Simulation summary

PtSi2Y (Cmcm) | DFT-r2SCAN | calculated energy band gap 0.00 eV
Cs3Se4V (I-43m) | DFT-HSE06 | calculated energy band gap 2.33 eV
KO2Sc (R-3m) | DFT-HSE06 | calculated energy band gap 5.36 eV
CaNi(TeO3)2 (C2/c) | r²SCAN+U | calculated energy band gap 3.28 eV
As2BeK4 (R-3m) | DFT-HSE06 | calculated energy band gap 1.53 eV
rhombohedral LaGaO3 (R-3c) | DFT-PBE | calculated energy band gap 3.36 eV [experiment: LaGaO3 (Pnma): band gap = 4.4 eV]
Li4O4Pb (P-43m) | an optimally tuned hybrid with spin-orbit coupling | calculated energy band gap 4.05 eV
Cl6FeRb2 (Fm-3m) | r²SCAN+U | calculated energy band gap 0.00 eV
Bi2O2Se (I4/mmm) | G0W0 with spin-orbit coupling | calculated energy band gap 0.98 eV
tetragonal Be12Ti | DFT-PBE | calculated energy band gap 0.00 eV
CdF6LuRb (Imma) | DFT-HSE06 | calculated energy band gap 6.22 eV
MnO2 (R-3m) | r²SCAN+U | calculated energy band gap 2.24 eV [experiment: MnO2 (P42/mnm): band gap = 0.26 eV (powder)]
CuI6Nb (P2/m) | DFT-HSE06 | calculated energy band gap 0.48 eV
scheelite-type O4RbRe | DFT-HSE06 | calculated energy band gap 5.80 eV
BMnO3 (R-3) | r²SCAN+U | calculated energy band gap 0.92 eV
Cl9Mo2 (P1) | r²SCAN+U+rVV10 | calculated energy band gap 0.17 eV
Bi3NaO6 (C2/m) | DFT-HSE06 | calculated energy band gap 2.51 eV
Sb6O13 (C2) | DFT-HSE06 | calculated energy band gap 2.74 eV
IrO6Sr2V (C2/m) | DFT-r2SCAN | calculated energy band gap 0.47 eV
Be2Pd2V (P4mm) | DFT-r2SCAN | calculated energy band gap 0.00 eV
AuCeCsSe3 (Cmcm) | DFT-HSE06 | calculated energy band gap 1.37 eV
Ni2S6Zr3 (R3) | DD-r²SCANH with spin-orbit coupling | calculated energy band gap 0.46 eV
H2NaO4P (Fdd2) | DD-r²SCANH | calculated energy band gap 10.31 eV
LiS2Sc (Pm) | DFT-HSE06 | calculated energy band gap 2.08 eV